Simulation summary

formula & space group & system & theory & result & experiment \\
\hline
Hg$_{3}$ZnSe$_{2}$Te$_{2}$ & R3m & - & r2SCAN & lattice parameter a 4.417 Å; cell parameter along the c axis 43.66 Å; density 7.295 g/cm³; mean distance to the closest neighbouring atom 2.667 Å & - \\
Nb$_{6}$InBi & Pm-3 & - & HSE06 & V/N 18.7 Å³/atom & - \\
Cs$_{2}$K$_{2}$BeBi$_{2}$ & R-3m & - & r2SCAN+D3(BJ) & formation energy -0.39 eV atom⁻¹ & - \\
FePdPt$_{2}$ & P4/mmm & uniaxial [110] strain of -0.75% & PBEsol & net magnetization 1.06 μB/atom & - \\
CdY$_{2}$SiO$_{6}$ & R-3 & fixed CdLa$_{2}$SiO$_{6}$ cell & evGW0@PBEsol & calculated direct band gap 5.284 eV & - \\
CrTe$_{2}$ & Cmcm & - & rVV10 & maximum local spin moment 2.241 Bohr magnetons & - \\
ZnTe & P6$_{4}$22 & uniaxial [1-100] strain of -2.4% & evGW0@r2SCAN & calculated direct band gap 1.671 eV & unstrained ZnTe (F-43m): band gap 2.26 eV \\
Sc$_{2}$InGaN$_{4}$ & P4mm & - & r2SCAN & formation energy -1.09 eV atom⁻¹ & - \\